Simulation summary

compound  space group  functional  average volume per atom [A^3/atom]  measured
cubic Cu-Pt compound Cu3Pt  Pm-3m, no. 221  DFT-PBEsol  12.3  -
CsCl-type HfRu  -  PET-OMAD-S (machine-learned potential)  16.5  volume 16.90 Å³/atom (diffraction)
MgHg2S2Se  P3m1  PET-OMAD-S (machine-learned potential)  25.5  -
monoclinic MgZnSi2N4  P2/m, no. 10  DFT-PBE  8.7  -
rhombohedral sodium potassium chloride (NaKCl2)  R-3m, no. 166  DFT-PBE  27.5  -
Sn2Si3GeN8  Pm  DFT-PBEsol  12.4  -
cubic calcium magnesium silicide (CaMgSi)  F-43m, no. 216  DFT-PBEsol  24.9  CaMgSi (Pnma): volume 22.93 Å³/atom (296 K, diffraction)
triclinic TiBrCl3  P1, no. 1  PBE+D3(BJ)  25.9  -
orthorhombic zirconium germanide (ZrGe2)  Cmcm, no. 63  PET-OMat-S (machine-learned potential)  18.5  volume 17.78 Å³/atom (diffraction)
zinc-blende CdSe  F-43m, no. 216  PET-OMat-S+D3(BJ) (machine-learned potential)  28.7  CdSe (P63mc): volume 28.05 Å³/atom (diffraction)
InGaSTe  Pmn21  DFT (LDA)  24.4  -
orthorhombic TiGeSi  F222, no. 22  DFT-PBEsol  14.6  -
Si3H  P-3m1  rev-vdW-DF2  18.2  -
tetragonal strontium zirconium titanium oxide (Sr2ZrTiO6)  P4mm, no. 99  DFT-PBEsol  13.1  -
monoclinic Ga2Al2AsP3  Pm, no. 6  DFT (LDA)  20.6  -
CuCrSe2  R3m  MACE-MPA-0 (machine-learned potential)  19.7  volume 18.89 Å³/atom (diffraction)